Simulation summary

When TmAu2 (I4/mmm) is measured, the volume is 19.69 Å³/atom (diffraction).
Q: What does DFT (LDA) give for TmAu2 [I4/mmm]?
A: The average volume per atom is 18.9 A^3/atom.

In experiments on LiGaS2 (Pna21), the volume is 19.90 Å³/atom (diffraction).
Q: What does DFT-PBEsol give for orthorhombic lithium thiogallate?
A: The average volume per atom is 19.8 A^3/atom.

Task: estimate the revPBE result for FeGe(OH)6 [P1].
Answer: average volume per atom 8.1 A^3/atom

In the lab, IrSb3 (Im-3) shows a volume of 24.73 Å³/atom (diffraction).
Q: What does r²SCAN+D4 give for iridium triantimonide [Im-3]?
A: The average volume per atom is 25.1 A^3/atom.

When Ba5Ta4O15 (P-3m1) is measured, the volume is 14.23 Å³/atom (diffraction).
Task: estimate the HSE06+D3 result for Ba5Ta4O15 [P-3m1].
Answer: average volume per atom 13.9 A^3/atom

Experiment gives BaV2O5(SeO3) (Pnma) a volume of 14.02 Å³/atom (296 K, diffraction).
Task: estimate the r²SCANh result for BaV2O5(SeO3) [Pnma].
Answer: average volume per atom 14.1 A^3/atom

Q: What does DFT-PBEsol give for chromium aluminum carbide MAX phase?
A: The average volume per atom is 10.8 A^3/atom.

Experiment gives SrS (Fm-3m) a volume of 27.26 Å³/atom (diffraction).
Task: estimate the r²SCAN+D3 result for NaCl-type strontium sulfide.
Answer: average volume per atom 27.1 A^3/atom

When EuSe (Fm-3m) is measured, the volume is 29.66 Å³/atom (diffraction).
Task: estimate the HSEsol result for rock-salt europium selenide.
Answer: average volume per atom 28.7 A^3/atom

Q: What does rVV10 give for K3NaSn3Se8 [P4/nbm]?
A: The average volume per atom is 30.9 A^3/atom.

Measurements on SrO (Fm-3m) find a volume of 17.18 Å³/atom (diffraction).
Task: estimate the r²SCAN, at 300 K with vibrations result for rock-salt strontium oxide.
Answer: average volume per atom 17.4 A^3/atom

Task: estimate the DFT (r2SCAN) result for cubic Laves phase CePt2.
Answer: average volume per atom 19.5 A^3/atom

Q: What does SCAN give for CeOs4P12 [Im-3]?
A: The average volume per atom is 15.3 A^3/atom.

When NbCo2 (Fd-3m) is measured, the volume is 12.95 Å³/atom (diffraction).
Q: What does BLYP give for C15 NbCo2 [Fd-3m]?
A: The average volume per atom is 13.2 A^3/atom.

Measurements on MnS (F-43m) find a volume of 21.95 Å³/atom (diffraction).
Q: What does r²SCAN+D3 give for beta-MnS [F-43m]?
A: The average volume per atom is 20.9 A^3/atom.

Experimentally, RbI (Fm-3m) has a volume of 49.47 Å³/atom (diffraction).
Q: What does vdW-DF3-opt2 give for rock-salt rubidium iodide?
A: The average volume per atom is 48.2 A^3/atom.

Experiment gives VIr (Cmmm) a volume of 13.67 Å³/atom (diffraction).
Q: What does revTPSS give for orthorhombic VIr?
A: The average volume per atom is 13.4 A^3/atom.

Experimentally, ThO2 (Fm-3m) has a volume of 14.57 Å³/atom (diffraction).
Task: estimate the PET-MAD (a learned potential that was trained on r²SCAN), at its own relaxed structure and not DFT's result for fluorite thoria.
Answer: average volume per atom 14.7 A^3/atom

Task: estimate the HSE06+D3 result for MnI2 [P-3m1] (remark: D3 may have made this false).
Answer: average volume per atom 31.7 A^3/atom

When GdN (Fm-3m) is measured, the volume is 15.62 Å³/atom (diffraction).
Task: estimate the PBE+D3 result for gadolinium nitride [Fm-3m].
Answer: average volume per atom 15.1 A^3/atom

Task: estimate the DFT (r2SCAN) result for YNiAl2 [Cmcm].
Answer: average volume per atom 17.7 A^3/atom

Task: estimate the r²SCAN-L result for 1T-ZrS2 [P-3m1].
Answer: average volume per atom 23.7 A^3/atom

In experiments on NbO2 (I41/a), the volume is 11.68 Å³/atom (diffraction).
Q: What does LAK give for body-centered tetragonal niobium dioxide [I4_1/a]?
A: The average volume per atom is 12.1 A^3/atom.

Experiment gives LaAuSb2 (P4/nmm) a volume of 25.66 Å³/atom (diffraction).
Task: estimate the PBE0 result for LaAuSb2 [P4/nmm].
Answer: average volume per atom 26.1 A^3/atom